{"compound": "GeSe", "space_group": "C2/m", "method": "LDA", "mean atomic volume [Å3/atom]": 22.0, "observed": "GeSe (Pnma): volume = 22.91 Å³/atom (diffraction)"}
{"compound": "scheelite-type gadolinium vanadate", "method": "r2SCAN", "mean atomic volume [Å3/atom]": 12.2, "observed": "GdVO4 (I41/amd): volume = 13.86 Å³/atom (293 K, diffraction)"}
{"compound": "Zr6NbBi", "space_group": "Amm2, no. 38", "method": "r²SCAN+SOC", "mean atomic volume [Å3/atom]": 22.6}
{"compound": "Ge3Sn4Si", "space_group": "I-42m, no. 121", "method": "GFN1-xTB (tight binding)", "mean atomic volume [Å3/atom]": 28.1}
{"compound": "Sm2Fe2O3Se2", "space_group": "I4/mmm, no. 139", "method": "CHGNet 0.3.0 (machine-learned potential)", "mean atomic volume [Å3/atom]": 17.4}
{"compound": "Y2VAsO8", "space_group": "I-4, no. 82", "method": "r2SCAN", "mean atomic volume [Å3/atom]": 11.8}
{"compound": "TaNbV2Ni12", "space_group": "Fmm2, no. 42", "method": "MACE-MPA-0 (machine-learned potential)", "mean atomic volume [Å3/atom]": 11.9}
{"compound": "BaMg2Si2", "space_group": "I4/mmm", "method": "r2SCAN", "mean atomic volume [Å3/atom]": 23.9, "observed": "volume = 23.98 Å³/atom (diffraction)"}
{"compound": "Ba4Sn2SiGe9", "space_group": "Cm", "method": "PBEsol", "mean atomic volume [Å3/atom]": 24.5}
{"compound": "NiAuSn8Sb10", "space_group": "Cmmm, no. 65", "method": "PET-OMat-S (machine-learned potential)", "mean atomic volume [Å3/atom]": 27.9}
{"compound": "La3NOS2", "space_group": "C2/m", "method": "r2SCAN", "mean atomic volume [Å3/atom]": 23.1}
{"compound": "Au4Ag3", "space_group": "Immm", "method": "r2SCAN", "mean atomic volume [Å3/atom]": 17.4}
{"compound": "YInSe3", "space_group": "P2_1/m, no. 11", "method": "PET-OMat-S (machine-learned potential)", "mean atomic volume [Å3/atom]": 32.3}
{"compound": "LaZnGe2", "space_group": "Cmcm, no. 63", "method": "PBEsol", "mean atomic volume [Å3/atom]": 20.8}
{"compound": "Ba5Se4Te", "space_group": "I4/m, no. 87", "method": "HSE06", "mean atomic volume [Å3/atom]": 37.9}
{"compound": "Ag2SnS2Se", "space_group": "Cmc2_1, no. 36", "method": "HSE06", "mean atomic volume [Å3/atom]": 25.9}
{"compound": "Ti5WGe2Si2", "space_group": "Cmmm, no. 65", "method": "r2SCAN", "mean atomic volume [Å3/atom]": 15.3}
{"compound": "Cd4Sn3GeAs8", "space_group": "C2, no. 5", "method": "PBEsol", "mean atomic volume [Å3/atom]": 27.1}
{"compound": "ZrAlNb2C3", "space_group": "Cm, no. 8", "method": "r2SCAN", "mean atomic volume [Å3/atom]": 12.8}
{"compound": "copper germanium telluride", "space_group": "Cm, no. 8", "method": "HSEsol", "mean atomic volume [Å3/atom]": 26.1}
{"compound": "KNCO", "space_group": "R3m, no. 160", "method": "PET-OMAD-S (machine-learned potential)", "mean atomic volume [Å3/atom]": 19.9}
{"compound": "YScCu2O2Se2", "space_group": "P4mm, no. 99", "method": "PBEsol", "mean atomic volume [Å3/atom]": 15.1}
{"compound": "Ta2Ni3", "space_group": "P4/nmm, no. 129", "method": "EAM (force field)", "remark": "doubtful: it relaxed to a cell whose proportions differ from the given one's by over 8%", "mean atomic volume [Å3/atom]": 13.3}
{"compound": "CuSe2Cl", "space_group": "P2_1/c, no. 14", "method": "r²SCAN+D3(BJ)-ATM", "mean atomic volume [Å3/atom]": 23.6}
{"compound": "FrAgSnCl2F4", "space_group": "C2, no. 5", "method": "r2SCAN", "mean atomic volume [Å3/atom]": 25.7}
{"compound": "LiTiTe2", "space_group": "P-3m1, no. 164", "method": "r2SCAN", "mean atomic volume [Å3/atom]": 23.9}
{"compound": "NbW5CN5", "space_group": "Pm, no. 6", "method": "HSE06", "mean atomic volume [Å3/atom]": 10.2}
{"compound": "Cu2CoBr4", "space_group": "I-42m, no. 121", "method": "HSE06", "mean atomic volume [Å3/atom]": 26.6}
{"compound": "Ac4Ag4O4SeS3", "space_group": "I4mm", "method": "HSE06", "mean atomic volume [Å3/atom]": 20.4}
{"compound": "Ni2Cu3Al3", "space_group": "P-62m", "method": "EAM (force field)", "mean atomic volume [Å3/atom]": 14.0}
{"compound": "YbGa2Al2", "space_group": "I4/mmm, no. 139", "method": "PBEsol", "mean atomic volume [Å3/atom]": 18.7}
{"compound": "La6IrTe2", "space_group": "P-62m, no. 189", "method": "r2SCAN", "mean atomic volume [Å3/atom]": 30.9}